First-principles data

| Formula | Symmetry | Case | Theory | Mean atomic volume [Å3/atom] | measured |
|---|---|---|---|---|---|
| Ca2LaH7 | No. 156 | - | r2SCAN | 13 | - |
| Bi2Sb2TeS5 | No. 2 | - | r2SCAN+D4 | 27 | - |
| Na2O | Fm-3m | - | HSE06 | 14 | volume 14.25 Å³/atom (diffraction) |
| Li3CdGaS4 | No. 82 | - | HSEsol | 19 | - |
| Lu2Hf2O7 | No. 40 | - | HSE06 | 13 | - |
| VMnNi6 | No. 65 | - | r2SCAN+rVV10 | 11 | - |
| TaFeGe | No. 46 | nonmagnetic calculation | r2SCAN | 14 | - |
| Mn3P | No. 82 | - | r2SCAN | 13 | volume 12.13 Å³/atom (diffraction) |